Computed values

Within SOGGA, monoclinic C6H11I3N2O [P2_1/c, no. 14] (under 2 GPa pressure) is found to have an average electronic part of the relative permittivity of 4.433 and a long-wavelength index of refraction (isotropic average) of 2.106. Within GGA-PBEsol, orthorhombic aluminum niobate [P2_12_12, no. 18] is found to have a formation enthalpy of -2.87 eV per atom. cubic AgCo2S4 [Fd-3m, no. 227] (under 2.5 GPa pressure) was studied in r²SCAN, where its unit-cell parameter a equals 9.631 Å, its density equals 5.263 g/cm3, its average nearest-neighbor distance ⟨dNN⟩ equals 2.267 Å, its smallest first-neighbour distance of sulfur equals 2.247 Å, its distance from sulfur to the furthest atom in its first coordination sphere equals 2.387 Å and its ΔV/V equals -2.089 %. Within OFR2, rhombohedral GeSi10C3 [R3m, no. 160] (remark: doubtful: it includes the strain energy of another functional's geometry) is found to have a formation enthalpy of 0.57 eV per atom. Within r²SCAN, tetragonal RhK2CsO2 [I4/mmm, no. 139] (+1% isotropic strain within the (001) plane) is found to have a total magnetic moment per atom of 0.33 Bohr magnetons per atom. Within r²SCAN, rhombohedral RhCsS2 [R3m, no. 160] is found to have a unit-cell parameter a of 3.732 Å, a lattice parameter c of 22.43 Å, a density of 5.523 g/cm3 and an average nearest-neighbor distance ⟨dNN⟩ of 2.657 Å. Hf2V3Cu [R-3m] was studied in PBEsol+DMFT, where its highest long-lived on-site d-electron moment in the paramagnetic (PM) phase equals 0.352 μB, its largest instantaneous d-electron local moment equals 1.958 μB and its effective mass enhancement equals 1.260. monoclinic Zn13Rh [C2/m, no. 12] was studied in MACE-MPA-0 (machine-learned potential), where its formation enthalpy equals -0.13 eV per atom. orthorhombic GeAs2S2Te2 [Imm2, no. 44] (with the lattice vectors of GeSb2S2Te2) was studied in r²SCAN, where its average nearest-neighbor distance ⟨dNN⟩ equals 2.407 Å and its average distance from the As site to its 6 nearest neighbors equals 2.941 Å. KNi2S2 [I4/mmm] was studied in vdW-DF-cx, where its V/N equals 17.3 A^3/atom. Measurements on KNi2S2 (I4/mmm) find a volume of 18.44 Å³/atom (diffraction). cubic NbCs2I6 [Fm-3m, no. 225] (-1.2% isotropic strain within the (110) plane) was studied in PET-OMAD-S (machine-learned potential), where its V/N equals 39.5 A^3/atom. triclinic C20H14MnO10 [P-1, no. 2] was studied in r2SCAN+rVV10, where its unit-cell parameter a equals 6.566 Å, its lattice parameter b equals 6.720 Å, its lattice parameter c equals 10.33 Å, its density equals 1.856 g/cm3 and its average nearest-neighbor distance ⟨dNN⟩ equals 1.181 Å. Experiment gives C20H14MnO10 (P-1) a = 6.704, b = 6.98, c = 10.424 Å (single crystal, 293 K, single-crystal X-ray diffraction, on the paper's own axes). Within DFT-LDA, RuCo2NiSi2 [P3m1] is found to have a mean density of states in a window of roughly ±0.2 eV centred on EF of 0.838 states/eV per atom, a spin polarization near EF of -8.24 %, a Hill-averaged shear modulus GH of 60.08 GPa, a Hill Young's modulus EH of 167.6 GPa, an elastic stiffness constant C11 of 393.4 GPa and an elastic stiffness constant C12 of 263.9 GPa. Within vdW-DF3-opt2, C8H7Cl4N2O2 [P21/m] (at 4.5 GPa) is found to have a mean density of states in a window of roughly ±0.4 eV centred on EF of 0.037 states/eV per atom. Within r²SCAN, tetragonal In3AgNd [I4mm, no. 107] is found to have a mean density of states in a window of roughly ±0.2 eV centred on EF of 1.124 states/eV per atom, a spin polarization near EF of 72.37 % and a largest local spin magnetic moment μ_spin of 3.012 μB. Within GGA-PBEsol, orthorhombic titanium orthosilicate [Pmmm, no. 47] is found to have a bulk modulus B of 249 GPa.